First-principles data

Crystal & Space group & System & Method & Remark & Result & measured \\
\hline
intermetallic AgCu2Sn4 & C2/m & - & rev-vdW-DF2 & - & density of electronic states g(E) within roughly 0.2 eV on either side of the Fermi level 0.364 states/eV per atom & - \\
intermetallic CoPtCu6 & P-6m2 & - & PBEsol+SOC & - & density of electronic states g(E) within roughly 0.2 eV on either side of the Fermi level 0.884 states/eV per atom; largest local magnetic moment (spin contribution) 1.495 μ_B; maximum absolute site-resolved orbital moment m_orb 0.151 μ_B & - \\
intermetallic AgAuBi8 & C222 & on the lattice of AgAuSn8 & rVV10 & doubtful & density of electronic states g(E) within roughly 0.2 eV on either side of the Fermi level 0.458 states/eV per atom & - \\
Al3NiCoIrZr3 & P-6 & +3.6% biaxial strain in the (0001) plane, other dimensions held & r²SCAN & - & density of electronic states g(E) within roughly 0.2 eV on either side of the Fermi level 0.505 states/eV per atom; avg. in-plane stress (+ = tension) 10.46 GPa & - \\
Ca2FeMoO6 & P4/mmm & on the lattice of Sr2FeMoO6 & TASK & - & density of electronic states g(E) within roughly 0.2 eV on either side of the Fermi level 0.262 states/eV per atom; spin polarization P close to the Fermi level 12.95 %; largest local magnetic moment (spin contribution) 4.187 μ_B & unstrained Ca2FeMoO6 (P21/c): ordered moment = 4 μB (for Fe, neutron diffraction) \\
chromium nitride Cr2N & P4_2/mnm & - & r²SCAN & - & density of electronic states g(E) within roughly 0.2 eV on either side of the Fermi level 1.114 states/eV per atom; energy per atom referenced to the P-31m structure 72.69 meV/atom & - \\
strontium hafnium lead selenide Sr2HfPbSe6 & P4mm & - & r²SCAN & - & density of electronic states g(E) within roughly 0.2 eV on either side of the Fermi level 0.461 states/eV per atom & - \\
Fe3Co4Sn2 & P-3m1 & on the lattice of Fe3Co4Ge2 & GGA-PBEsol & - & density of electronic states g(E) within roughly 0.2 eV on either side of the Fermi level 0.967 states/eV per atom; spin polarization P close to the Fermi level -58.26 %; largest local magnetic moment (spin contribution) 2.693 μ_B & - \\
silver silicide Ag5Si & P-62m & - & HSE & - & density of electronic states g(E) within roughly 0.2 eV on either side of the Fermi level 0.284 states/eV per atom & - \\
intermetallic WTa2Co & R-3m & - & MVS & - & density of electronic states g(E) within roughly 0.2 eV on either side of the Fermi level 0.983 states/eV per atom; mean Fermi velocity ⟨v_F⟩ 2.991 10⁵ m/s & - \\
intermetallic PuRhAl & P-62m & - & GGA-PBEsol & not the ground state & density of electronic states g(E) within roughly 0.2 eV on either side of the Fermi level 2.583 states/eV per atom; spin polarization P close to the Fermi level 69.34 %; largest local magnetic moment (spin contribution) 4.673 μ_B & - \\
magnesium tantalum oxide MgTaO2 & C2/m & - & r²SCAN & - & density of electronic states g(E) within roughly 0.2 eV on either side of the Fermi level 0.204 states/eV per atom; mean Fermi velocity ⟨v_F⟩ 7.150 10⁵ m/s & - \\
CoAg2SiTe4 & I-42m & - & r²SCAN & - & density of electronic states g(E) within roughly 0.2 eV on either side of the Fermi level 0.210 states/eV per atom; spin polarization P close to the Fermi level -88.86 %; largest local magnetic moment (spin contribution) 2.303 μ_B & - \\
aluminum boride AlB2 & P6/mmm & +3% uniaxial strain along [11-20] & r²SCAN & - & density of electronic states g(E) within roughly 0.2 eV on either side of the Fermi level 0.116 states/eV per atom; E_strained − E_unstrained 13.31 meV/atom; uniaxial tensile stress (negative in compression) 16.36 GPa & - \\
Ta2AuAl & I4/mmm & - & r²SCAN & - & density of electronic states g(E) within roughly 0.2 eV on either side of the Fermi level 0.500 states/eV per atom; mean Fermi velocity ⟨v_F⟩ 5.171 10⁵ m/s; G_H 52.84 GPa; polycrystalline Young's modulus (Hill) 145.1 GPa; stiffness matrix element C11 221.4 GPa; stiffness matrix element C12 212.9 GPa & - \\
hafnium titanium nitride Hf4TiN4 & I4/m & - & BEEF-vdW & - & density of electronic states g(E) within roughly 0.2 eV on either side of the Fermi level 0.482 states/eV per atom & - \\